Calculations on Cd2MgS3 in P-3m1, no. 164 with r²SCAN yield a lattice parameter along the a axis of 3.800 Å, a length of lattice vector c of 9.323 Å, a mass density of 4.917 g/cm^3, a mean nearest-neighbor separation of 2.673 Å, a minimum first-shell distance around Mg of 2.635 Å and a longest Mg bond length in the first coordination shell of 2.635 Å.
With HSE, we obtain for Ti2Ta2CN in P3m1, no. 156 an electronic density of states near the Fermi level (within about 0.2 eV) of 0.476 states/eV per atom.
With HSE, we obtain for NaLuO2 in R3m (on the lattice of NaScO2) a mean nearest-neighbor separation of 2.230 Å and a mean distance between the lutetium site and the 6 closest atoms of 2.186 Å.
Calculations on lithium fluoride (LiF) with HSE06+BSE yield a ground-state direct-exciton binding energy of 2.400 eV, an E_opt (first bright exciton) of 9.119 eV and an index of refraction n at a wavelength of 589 nm accounting for electron-hole attraction of 1.476. As measured, it has an exciton binding of 1.6 eV (an estimate from experimental data aided by calculation) and a refractive index of 1.39 (visible spectrum).
Calculations on ScTe in P63/mmc with PET-OMat-S (machine-learned potential) yield a lowest optical phonon frequency at Γ (imaginary shown as negative) of 72.00 1/cm.
Calculations on TiPt2S6 in C2/m with HSE06+D3(BJ) yield a V/N of 19 A^3/atom.
Calculations on TaNbPd3 in Cmcm with r²SCAN yield a mass density of 12.40 g/cm^3, a mean nearest-neighbor separation of 2.784 Å, a lattice parameter along the a axis of 3.990 Å, a lattice parameter b of 19.94 Å, a length of lattice vector c of 3.993 Å and a mean distance between the palladium site and the 12 closest atoms of 2.825 Å.
Calculations on ZnCd3STe3 in P3m1, no. 156 with LDA yield a V/N of 29 A^3/atom.
With GGA-PBEsol, we obtain for AlIn3P2Sb2 in P3m1, no. 156 a V/N of 28 A^3/atom.
Calculations on AlInSb2 in R3m, no. 160 ((0001) biaxial strain, ε = -1.5%) with LDA yield a V/N of 31 A^3/atom.
Calculations on Pb3SSe2 in C2/c, no. 15 with r²SCAN+rVV10 yield a V/N of 28 A^3/atom.
With HSE, we obtain for Nb2O5 in C2/m (-0.8% uniaxial strain along [100]) a calculated smallest valence-to-conduction band gap at the same k-point of 4.144 eV. As measured, unstrained Nb2O5 (orthorhombic T-phase, Pbam) has a band gap of 3.42 eV (powder, UV-vis spectroscopy).